According to r2SCAN, Ca2IrRhZn4 in Amm2 has a heat of formation of -0.41 eV per atom.

At the PBEsol level, ordered Hf0.2Ti0.8C in R-3m, No. 166 (-1.5% uniaxial strain parallel to [11-20]) shows a volume per atom of 10.3 Å3/atom.

According to OFR2, AlBiS2 in P2/c, No. 13 has a N(E) within ~0.2 eV of E_F of 0.115 states/eV per atom.

According to PBEsol, Nb3O8Pd in Cm, No. 8 has a volume per atom of 15.1 Å3/atom.

According to MACE-MPA-0 (machine-learned potential), GeO2Sc2 in I4/mmm, No. 139 has a Hill shear modulus of 27.40 GPa, an aggregate Young's modulus Y (VRH) of 71.06 GPa, a C11 of 132.3 GPa, a C12 of 68.53 GPa, a C13 of 16.17 GPa and a C33 of 87.70 GPa.

According to GW (G0W0 from HSE06), Na3NbO8 in I-42m, No. 121 has a theoretical lowest direct bandgap of 6.401 eV.

At the r2SCAN level, Pd3V in P6_3/mmc, No. 194 shows a C13 of 119.2 GPa, a C33 of 324.8 GPa, a C44 of 44.18 GPa, a largest local spin magnetic moment μ_spin of 1.428 Bohr magnetons, a M_orb for the most magnetic atomic species of 0.004 Bohr magnetons and a Voigt-Reuss-Hill Poisson ratio ν_VRH of 0.343.

At the GW (G0W0 from r2SCAN) level, MnS6F2 in C2/m (spins alternating (001) planes) shows a theoretical VBM–CBM gap of 3.12 eV.

At the r2SCAN level, GeHf3Si2Zr3 in P-62m, No. 189 (biaxial ε_∥ = +1.5%, (11-20) plane) shows an out-of-plane strain normal to (11-20) of -1.111 %.

According to GFN1-xTB (tight binding), a sheet of TiS2 (+2% biaxial strain in its plane) has a strain energy E_s of 5.092 meV/atom and an average in-plane stress (tensile positive) of 1.093 N/m.

According to AM05, WCo2Pt in P4/mmm (remark: doubtful: the average over energy may be far from the value at the Fermi level itself, and can even change the other way) has a N(E) within ~0.2 eV of E_F of 0.828 states/eV per atom.

At the HSE06+D3 level, C4H5BrN2O in P-1, No. 2 (biaxial ε_∥ = -2%, (001) plane) shows a volume per atom of 11.1 Å3/atom. Experiment gives unstrained C4H5BrN2O (P-1) a volume of 11.53 Å³/atom (293 K, diffraction).